First-principles data

According to PET-OMat-S (machine-learned potential), Sn2Pb2S3Se in Pmmm has a formation energy from the elements of -0.48 eV/atom.
According to HSE06, ZnIn4As4S in R3m has a theoretical electronic band gap of 0.54 eV.
At the PBEsol level, PdNiGe2 in Pmc21 (with the lattice vectors of CoNiGe2) shows a resistivity ρ at 300 K of 10.5 uOhm cm.
According to PBEsol, Cd2SnSiN4 in I-4 has a crystal density of 6.589 g/cm3, a mean NN distance of 1.921 angstrom, a lattice parameter along the a axis of 4.904 angstrom, a unit-cell parameter c of 8.963 angstrom and a mean distance between the cadmium site and the 4 closest atoms of 2.253 angstrom.
According to MACE-MPA-0 (machine-learned potential), Rh3Cu6InSn2 in C2/m has a formation energy from the elements of -0.17 eV/atom.
According to r2SCAN, CuAu3In8 in Pm-3m has a mean atomic volume of 23.0 Å³/atom.
At the PBEsol level, Ba2InO3F in P4/nmm ((001) plane strained biaxially by +1%) shows a lowest zone-centre optic mode frequency (negative when imaginary) of 39.77 cm^-1, a mean high-frequency relative permittivity of 3.970, a n∞ (orientational average) of 1.992 and a birefringence n∥ − n⊥ relative to the optic axis of -0.056.
According to PBEsol, RbK2LaBr6 in R3 ((0001) plane strained biaxially by +1%) has a lowest zone-centre optic mode frequency (negative when imaginary) of 36.04 cm^-1, a mean high-frequency relative permittivity of 2.722, a n∞ (orientational average) of 1.650 and a birefringence n∥ − n⊥ relative to the optic axis of -0.005.
According to HISS, Y6Co4NiPd in I4/mmm has a N(E) within ~0.4 eV of EF of 0.444 states/eV per atom, an electron spin polarization in an energy window around EF of 16.34 % and a maximum site-projected spin moment of 1.617 Bohr magnetons.
According to PBEsol, Li3Y2ScS3Te3 in P31m has a static dielectric constant κ of 13.5.
At the GAM level, Ag5Cu in Pmmm shows a formation energy from the elements of 0.05 eV/atom.
According to r2SCAN, AgMg2GaS4 in I-42m (with the lattice vectors of AgCd2GaS4) has a mean NN distance of 2.399 angstrom and a mean distance between the magnesium site and the 4 closest atoms of 2.497 angstrom.
According to HSE06, HfPdCuIn in F-43m ((110) plane strained biaxially by +3%) (remark: without LO-TO splitting) has a top zone-centre optical mode of 164 cm^-1.
According to r2SCAN, Be2SnGeBi2As2 in C2 has a crystal density of 6.434 g/cm3, a mean NN distance of 2.424 angstrom, a lattice parameter along the a axis of 8.230 angstrom, a lattice parameter b of 11.84 angstrom, a unit-cell parameter c of 5.803 angstrom and a lattice parameter β (conventional cell) of 134.8 degrees.
At the rSCAN level, SrIr2O6 in P-31m shows a total magnetic moment per atom of 0.23 Bohr magnetons per atom.
According to TPSS, Hf3VCN3 in I4mm (remark: not the ground state; doubtful: it includes the strain energy of another functional's geometry) has a formation energy from the elements of -1.49 eV/atom.
At the HSE06 level, AgZrZnSn in Pmmm (remark: doubtful: it includes the strain energy of another functional's geometry) shows a formation energy from the elements of -0.32 eV/atom.
According to r2SCAN, LaCu2BiO2S2 in P4mm (with the lattice vectors of LaCu2BiO2Se2) has a theoretical Eg^dir of 0.414 eV.
At the SevenNet-l3i5 (machine-learned potential) level, RhPt2Ga2 in P-3m1 shows a mean atomic volume of 16.1 Å³/atom.
At the WC level, Au2SbTe in P-6m2 (with the lattice vectors of Cu2SbTe) shows a N(E) within ~0.2 eV of EF of 0.319 states/eV per atom.
According to r2SCAN, strontium monoaluminate in C2 ((010) plane strained biaxially by +0.75%) has a theoretical Eg^dir of 4.978 eV. Measurements on unstrained SrAl2O4 (P21) find a band gap of 6.5 eV.
At the r2SCAN level, In2Sn in C2/m (remark: doubtful) shows a N(E) within ~0.2 eV of EF of 0.444 states/eV per atom.
At the MACE-MPA-0 (machine-learned potential) level, delta-Al3Ni2 (under +2.25% shear between [0001] and [11-20]) (remark: without LO-TO splitting) shows a top zone-centre optical mode of 362 cm^-1.
At the optB86b-vdW level, Hf2VIn in P4/mmm shows a mean atomic volume of 19.5 Å³/atom.
At the r2SCAN level, HfMo4 in R-3m shows a N(E) within ~0.2 eV of EF of 0.473 states/eV per atom.
At the r2SCAN level, CsFeF6 in R-3m (with the lattice vectors of CsOsF6) shows a maximum site-projected spin moment of 2.415 Bohr magnetons.
At the vdW-DF-cx level, ZrRuAl2 in F-43m shows a formation energy from the elements of -0.52 eV/atom.
According to LDA, In3AlPAs3 in Pmm2 (remark: without LO-TO splitting) has a top zone-centre optical mode of 382 cm^-1.
According to PBEsol, FrRb2TaO4 in I-42m ((001) plane strained biaxially by +1%) has a mean atomic volume of 23.5 Å³/atom.
According to r2SCAN, CdHgZn4S4Se2 in Cm has a mean atomic volume of 22.4 Å³/atom.
According to r2SCAN+rVV10, Ca2Ge4As3P in Pm has a mean atomic volume of 21.7 Å³/atom.
At the PBEsol level, Sc2WMo in P4mm shows a lowest zone-centre optic mode frequency (negative when imaginary) of 123.5 cm^-1, a 300 K lattice-scattering resistivity in the basal plane of 14.28 uOhm cm, an e-ph resistivity at 300 K (I ∥ c) of 31.28 uOhm cm, a λe-ph of 0.224 and an electron mean free path at 300 K of 8.569 nm.